Within GGA-PBEsol, hexagonal IrRhPt6 (space group #187) (-3.6% equibiaxial strain in (0001)) is found to have a calculated VBM–CBM gap of 0.00 eV.
A sheet of GaGeTe was studied in HSE06+D3(BJ), where its calculated VBM–CBM gap equals 1.37 eV.
tetragonal SmTiO2S (space group #123) was studied in MACE-MPA-0 (machine-learned potential), where its average volume per atom equals 14.8 Å³/atom.
tetragonal Ba3Zr2S7 (space group #139) was studied in GGA-PBEsol, where its hole eff. mass (directional harmonic avg.) equals 0.761 m0.
Within WC, InCrO3 (space group R3c) (remark: doubtful: it includes the strain energy of another functional's geometry) is found to have a formation energy per atom of -1.77 eV per atom.
Within LDA, LaIrGe3 (space group I4mm) is found to have an average volume per atom of 19.1 Å³/atom.
Within r²SCAN, rhombohedral Cu2Ti3TeP6O24 (space group #146) is found to have an average volume per atom of 12.7 Å³/atom.
hexagonal VNiSi (space group #189) was studied in PET-OMat-S (machine-learned potential) (remark: not the ground state), where its frequency of the lowest Γ-point optical mode (negative values denote imaginary frequencies) equals 138.0 cm-1.
Within r²SCAN, wurtzite InSb (+2.25% [0001]/[11-20] shear strain) (remark: without LO-TO splitting) is found to have a highest-frequency Γ mode without LO–TO splitting of 176 cm-1. Experiment gives unstrained InSb (zinc blende, F-43m) a highest zone-centre phonon of 180 cm⁻¹ (Raman spectroscopy).
Within GGA-PBE, MoMnCo21B6 (space group F-43m) is found to have a calculated gap between occupied and unoccupied bands at the sampled k-points (may overestimate the band gap, reported as 0 below 0.1 eV) of 0.00 eV.
trigonal HfPtSSe3 (space group #156) was studied in r²SCAN+D3(BJ), where its average volume per atom equals 22.9 Å³/atom.
Within SevenNet-0 (machine-learned potential), LiTe2O6 (space group Fd-3m) is found to have an average volume per atom of 15.7 Å³/atom.